DFT results

compound & symmetry & system & theory & remark & cell volume per atom [Å³ per atom] & experiment \\
\hline
potassium lithium oxide (KLiO) & F-43m, #216 & - & MACE-MPA-0 (machine-learned potential) & - & 17.1 & - \\
Zn2PI & P-6m2, #187 & at 0.5 GPa & DFT-r2SCAN & - & 21.1 & - \\
In4AlAs3Sb2 & Cm, #8 & - & DFT-PBEsol & - & 29.4 & - \\
MnB4 & Pnnm & spins ferromagnetic & DFT-PBE & - & 7.3 & MnB4 (C2/m): volume 7.33 Å³/atom (diffraction) \\
palladium nickel silicide (PdNiSi2) & P21/m, #11 & - & DFT (LDA) & - & 13.0 & - \\
tungsten nitride (WN) & P63mc, #186 & -3.6% biaxial strain in the (0001) plane & DFT-PBE & - & 11.3 & unstrained WN (P-6m2): volume 10.23 Å³/atom (diffraction) \\
Hg4S2TeSe & P-4m2, #115 & +1.2% biaxial strain in the (110) plane & CHGNet 0.3.0 (machine-learned potential) & - & 30.2 & - \\
In4GaP2As3 & Imm2, #44 & - & MACE-MPA-0 (machine-learned potential) & - & 27.3 & - \\
CaPd5 intermetallic & P6/mmm, #191 & - & CHGNet 0.3.0 (machine-learned potential) & - & 18.6 & volume 16.15 Å³/atom (diffraction) \\
scandium lutetium yttrium oxide (ScLuY2O6) & I-42m, #121 & - & DFT-PBEsol & - & 13.8 & - \\
Ta3NbO10 & Pmm2 & +1.5% uniaxial strain along [001] & DFT-r2SCAN & - & 12.5 & - \\
AlGaB4N6 & Pm, #6 & -1% biaxial strain in the (001) plane & DFT-r2SCAN & - & 7.4 & - \\
tungsten molybdenum rhenium sulfide (W2MoReS8) & Imm2, #44 & - & GFN1-xTB (tight binding) & doubtful: it relaxed to a cell whose proportions differ from the given one's by over 8% & 17.2 & - \\
W4S3Se4Te & Cm, #8 & - & GFN1-xTB (tight binding) & doubtful: it relaxed to a cell whose proportions differ from the given one's by over 8% & 18.2 & - \\
Sr2TiMoO6 & P4/mmm & - & MACE-MPA-0 (machine-learned potential) & - & 12.9 & - \\
KScPb2O6 & Amm2 & at 8 GPa & DFT-PBEsol & - & 14.2 & - \\